First-principles data

TaCo$_2$PH [Cmcm] by DFT-r2SCAN -> volume 10 Å³ per atom
(SCl3)(SO3Cl) [P-3] by r2SCAN+D4 -> density 1.91 g/cm³, energy above competing phases 136 meV/atom
PH$_2$F$_3$ [Cm] by r2SCAN+D4 -> computed band gap 7.5 eV
CsLaHfO$_4$ [P4/nmm] by DFT-r2SCAN -> formation energy -3.3 eV per atom
Hg$_4$SeS$_3$ [Pm], gap: HSE06, wavelength: 589, thickness: 500 by PBE with spin-orbit coupling, by independent particles and with the shift to HSE06's gap -> electronic permittivity by independent particles with spin-orbit coupling 7.36
Pd$_2$CuSn [Fm$\bar{3}$m] by the RPA on formation and cohesion (on PBEsol's orbitals) (remark: from white Sn) -> formation energy by the RPA -0.49 eV per atom
LaMnCoSi$_2$ [I$\bar{4}$m2] by DFT-r2SCAN -> density 5.96 g/cm³, energy above competing phases 27 meV/atom, cohesive energy 4.86 eV/atom, states at Fermi level 0.17 per eV per atom
Li5Fe4O8 [P1] by DFT-r2SCAN -> volume 10 Å³ per atom
CoMnO$_2$ [Pmn2$_1$] by r2SCAN+U -> magnetic moment 0.0 μB per atom
Li$_2$CuF$_4$ [C2/c] by DFT-r2SCAN -> formation energy -2.6 eV per atom
Gd6PtAg2 [P-62m] by DFT-r2SCAN -> magnetic moment 5.5 μB per atom
Tl2HgO2 [Pnnm] by DFT-HSE06 -> computed least direct gap 1.32 eV
CuScS$_2$ [P3m1] by DFT-PBE -> formation energy -1.3 eV per atom
K$_4$Ca$_4$Mo$_2$S$_9$ [P$\bar{1}$] by DFT-r2SCAN -> magnetic moment 0.0 μB per atom
Ag2PdCl5 [P-1] by DD-r2SCANH with spin-orbit coupling -> computed band gap 0.6 eV
Ba4OSeI4 [I222] by DFT-r2SCAN -> volume 42 Å³ per atom
RbCrF$_3$ [Cmcm] by r2SCAN+U -> formation energy -2.7 eV per atom
EuZn$_2$Ge$_2$ [I4/mmm] by DFT-r2SCAN -> magnetic moment 1.4 μB per atom; vs measured: saturation moment per atom 1.32 μB (powder, in a saturating field, 2 K, magnetization at 5.5 T)
NbFe$_4$P$_2$ [P4$_2$/mnm] by DFT-r2SCAN -> magnetic moment 1.3 μB per atom
KClO$_4$ (potassium chlorate(VII)) [I4$_1$/a] by DFT-HSE06 -> computed least direct gap 7.57 eV; vs measured: KClO4 (Pnma): band gap 6.0 eV (approximate value)
Eu$_2$HfO$_5$ [Imm2] by DFT-r2SCAN -> volume 14 Å³ per atom
KAlTe$_2$ [I$\bar{4}$m2] by DFT-r2SCAN -> formation energy -0.9 eV per atom
Li$_9$Cr$_2$N$_7$ [P1] by DFT-r2SCAN -> density 2.46 g/cm³, energy above competing phases 56 meV/atom, cohesive energy 3.75 eV/atom
YCo$_6$ [P4$_2$/mnm], transition: Curie by PBE force theorem, Monte Carlo -> Curie temperature by the force theorem 1074 K
SrLu$_2$O$_4$ (strontium lutetium oxide) [Fd$\bar{3}$m] by DFT-HSE06 -> volume 16 Å³ per atom
Sr$_2$Rh$_3$Pb [R$\bar{3}$m] by DFT-r2SCAN -> volume 21 Å³ per atom
CrFe [P4/mmm] by DFT-PBE -> formation energy 0.1 eV per atom
YBeB$_3$ [P4/mbm] by DFT-r2SCAN -> formation energy -0.4 eV per atom
InSCl [P2$_1$/m] by GW (G₀W₀@r2SCAN) -> computed band gap 3.5 eV
Cs$_4$CrP$_3$ [I4/m] by r2SCAN+rVV10 -> density 4.09 g/cm³, cohesive energy 2.65 eV/atom, states at Fermi level 0.539 per eV per atom
Li$_4$PdO$_4$ [C2/m] by DFT-r2SCAN -> magnetic moment 0.0 μB per atom
Na$_5$Cr$_3$O$_8$ [C2] by r2SCAN+U -> magnetic moment 0.4 μB per atom